| crystal | symmetry | case | method | theoretical band gap [eV] | measured |
|---|---|---|---|---|---|
| ZrTi₃N₂ | Amm2, #38 | - | HISS | 0.00 | - |
| Hf3RuIn2 | P4/mmm | - | HISS+SOC | 0.00 | - |
| BP | P6₃/mmc, #194 | - | DFT-HSE06 | 1.19 | BP (adamantine, F-43m): band gap = 2.0 eV (300 K) |
| TaTiNb₄Si₄ | P4/m, #83 | - | DFT-HSE06 | 0.00 | - |
| Ti₃VCr₂N₆ | C2/m, #12 | - | HSE12 | 0.00 | - |
| wurtzite BeO | - | ε = +2% along [1-100], all other strain components zero | GW (G0W0 from HSE06) | 10.96 | unstrained BeO (P63mc): band gap = 10.59 eV (ground-state structure, not zinc-blende; at Γ) |
| Au₂Ga₂Sn | P-3m1, #164 | - | DFT (LDA) | 0.00 | - |
| LaTaAs₂ | R-3m, #166 | in the LaHfAs₂ lattice | rMS-RPBEl | 0.00 | - |
| Al₂B₃N₅ | I-4m2, #119 | - | PBEsol+D3(BJ) | 2.39 | - |
| Na₂MgHgF₆ | R3, #146 | - | DFT-PBEsol | 2.97 | - |
| Ga₄AsBi₃ | P-43m, #215 | - | HISS | 0.00 | - |
| 3R-MoSe2 | R3m | -3% uniaxial strain along [11-20], other dimensions held | M11 | 5.56 | MoSe2 (3-layer polytype, R3m): optical gap = 1.51 eV (nanostructure, 2 layers, photoluminescence) |